Compound & Symmetry & experimental value & Method & Result \\
\hline
KAgZrTe$_{3}$ & P2$_{1}$/m, no. 11 & - & HSE06 & maximum directional lattice thermal conductivity κ$_{lat}$ at T = 300 K (BTE with HSE06 force constants) 1.50 W/(m K); relative increase in HSE06 κ$_{ph}$ at T = 300 K with all elements monoisotopic 0.42 % \\
Li$_{4}$Ni$_{3}$Ti$_{3}$Nb$_{2}$O$_{16}$ & P1, no. 1 & - & r2SCAN+U & magnetization M 0.00 Bohr magnetons per atom \\
NiGe(BO3)2 & R-3 & - & HSE06, on the structure from r2SCAN+U, of the electrons alone, at long wavelengths & linear birefringence 0.101; refractive index 1.860 \\
Th$_{6}$N$_{5}$ (131) & C2/m, no. 12 & - & r2SCAN & electron work function 2.18 eV \\
chalcopyrite copper gallium disulfide & I-42d, no. 122 & thermal conductivity = 9.3 W/(m K) (295 K) & Boltzmann equation in r2SCAN & r2SCAN BTE coherent share of κ$_{lat}$ at 300 K 1.52 %; max-to-min anisotropy ratio of the phonon thermal conductivity at 300 K from r²SCAN BTE calculations 1.13; lowest principal lattice thermal conductivity at 300 K from the phonon Boltzmann equation with r2SCAN force constants 10.58 W/(m K); average phonon broadening relative to mode frequency at 300 K from the BTE with the r2SCAN functional 2.78 %; κ$_{l}$,avg (300 K, phonon BTE, r2SCAN) 11.05 W/(m K) \\
Ti6C4As & Cmcm & - & linear response in r2SCAN & λ$_{e}$-ph 0.15 \\
Nb$_{5}$Ge$_{3}$C (21-30) & P6$_{3}$/mcm, no. 193 & - & r2SCAN & electron work function 4.55 eV \\
SrAu$_{4}$Zn$_{6}$ (20-21) & P-6m2, no. 187 & - & r2SCAN & surface energy 0.86 J/m2 \\
WAl & Pm-3m, no. 221 & - & r2SCAN & crystallographic density D$_{x}$ 11.58 g/cm^3; energy above the convex hull of competing phases 505 meV per atom; cohesive energy (E$_{coh}$) 5.42 eV per atom; D(E$_{F}$) 1.12 per eV per atom \\
Nb$_{5}$Sn & Cmmm, no. 65 & - & Eliashberg theory (on r2SCAN's linear response, with PBEsol's spin-orbit correction) & r2SCAN electronic specific heat coefficient γ, including any spin-orbit correction 21.56 mJ/(mol K²); r2SCAN superconducting critical temperature from the anisotropic Eliashberg equations with any spin–orbit coupling (SOC) correction applied 4.8 K; λ$_{e}$-ph 0.70; isotropic Migdal–Eliashberg critical temperature 4.4 K; superconducting gap variation across the Fermi surface (r2SCAN, SOC-corrected where applicable) 46 %; defect-free London length λ$_{L}$ calculated with r2SCAN, including the spin-orbit correction if any 68 nm \\
Ti10Ga3Sb3 & Fmm2 & - & PBEsol & formation energy from the elements -0.57 eV per atom \\
chalcopyrite copper aluminum telluride & - & - & r2SCANh & static dielectric constant κ 9.4 \\
TiVFe$_{6}$ (112) & P4/mmm, no. 123 & - & r2SCAN & surface energy 2.46 J/m2 \\
MgPd3As & Pnma & - & r2SCAN+rVV10 & magnetization M 0.00 Bohr magnetons per atom \\
ordered Ga$_{0.75}$Al$_{0.25}$P & I-42m, no. 121 & - & r2SCAN+rVV10 & average volume per atom 20.2 Å^3/atom \\
LiInSnO$_{4}$ & Imma, no. 74 & - & HSE06 & calculated band gap 3.93 eV \\